First-principles data

Crystal & Space group & Case & experimental value & Theory & Remark & Result \\
\hline
Mo4Ru3Al & Pmmm & on the lattice of Ti4Ru3Al & - & LDA & - & mean density of states in a window of roughly ±0.2 eV centred on E_F 1.427 states/eV per atom \\
akimotoite (MgO3Si) & R-3 & uniaxial [1-100] strain of -1.5% & - & HSE06 & - & electron effective mass 0.40 m_e \\
CoCr6Nb2NiZr2 & P2/m & cell parameters taken from Ta2Nb2Cr6CoNi & - & PBEsol & - & theoretical bandgap energy 0.00 eV \\
Br4GaHg & P-1 & biaxially strained by +1.5% in the (001) plane & - & rev-vdW-DF2 & - & volume 31.9 A^3/atom \\
C14H24Si2 & C2/m & - & volume 10.27 Å³/atom (173 K, diffraction) & HSE06+D3 & - & volume 9.8 A^3/atom \\
PbCdSe2 & Pmc21 & - & - & HSE06 & - & lattice parameter along the a axis 4.366 Å; lattice constant b 9.184 Å; lattice parameter c 6.667 Å; density 5.933 g/cm³; ⟨d_NN⟩ 2.705 Å \\
HgMgSe2 & R3m & - & - & PET-OMat-S (machine-learned potential) & without LO-TO splitting & top zone-centre optical mode 258 cm-1 \\
N2NbTa & Pmm2 & Pmm2 atomic arrangement with 25% mixed pairs & - & SevenNet-0 (machine-learned potential) & - & enthalpy of formation -0.94 eV atom⁻¹ \\
HgPb2S5Sn2 & Cm & Cm atomic arrangement with 38% mixed pairs & - & r²SCAN & - & enthalpy of formation -0.47 eV atom⁻¹ \\
Lu2Te3 & R-3m & - & - & HSE06+D3(BJ) & - & theoretical smallest valence-to-conduction band gap at the same k-point 2.260 eV; median photon energy hν for optical transitions 4.699 eV \\
Pb2Zn2SeTe3 & P-4m2 & - & - & LDA & - & volume 32.1 A^3/atom \\
corundum-type Mg4O9Ta2 & P-3c1 & biaxially strained by -0.75% in the (0001) plane & unstrained Mg4O9Ta2 (Nb2Mn4O9 type, P-3c1): a = 5.17, c = 14.143 Å & HSE06 & - & lattice parameter along the a axis 5.115 Å; lattice parameter c 14.09 Å; density 6.274 g/cm³; ⟨d_NN⟩ 1.957 Å; min. Ta–1NN distance 1.895 Å; distance from tantalum to the furthest atom in its first coordination sphere 2.109 Å \\